Calculated properties

With r²SCAN+D3(BJ), we obtain for C18H10Cl2O2Se2 (space group P-1) (at 2 GPa) a V/N of 10.2 Å³ per atom.
With LDA, we obtain for VCoGe (space group P4/nmm) a V/N of 13.8 Å³ per atom.
Calculations on Ag2In2GaSn3 (space group C222) (+1% biaxial strain in the (100) plane) with HSEsol (remark: doubtful: it relaxed to a cell whose proportions differ from the given one's by over 8%) yield a V/N of 22.7 Å³ per atom.
Calculations on Cs2NiF5 (space group P4/mmm) with r2SCAN yield a V/N of 20.8 Å³ per atom.
Calculations on post-perovskite MgGeO3 (space group Cmcm) (at 4 GPa) with rigid-ion Morse (force field) yield a V/N of 9.2 Å³ per atom. Measurements on MgGeO3 (C2/c) at ambient pressure find a volume of 10.88 Å³/atom (293 K, diffraction).
With PBEsol, we obtain for Ag3AsSe3 (space group R3c) a V/N of 22.3 Å³ per atom. In the lab, it shows a volume of 23.06 Å³/atom (diffraction).
Calculations on Mn2S3 (space group R-3c) with PBEsol yield a V/N of 14.4 Å³ per atom.
Calculations on CdHg2Zn2Se5 (space group R3m) (R3m order with 0% unlike pairs) with Stillinger-Weber (force field) yield a V/N of 25.7 Å³ per atom.
With PBEsol, we obtain for Nb2C (space group P-3m1) (+1% biaxial strain in the (11-20) plane) a V/N of 14.0 Å³ per atom.
With PBEsol, we obtain for Mg2Zn3Se3Te2 (space group R3m) (at 1 GPa) a V/N of 25.7 Å³ per atom.
Calculations on Ti3MoAl2 (space group P-3m1) with EAM (force field) yield a V/N of 17.7 Å³ per atom.
With rVV10, we obtain for C12H8N2S4 (space group P-1) a V/N of 11.6 Å³ per atom.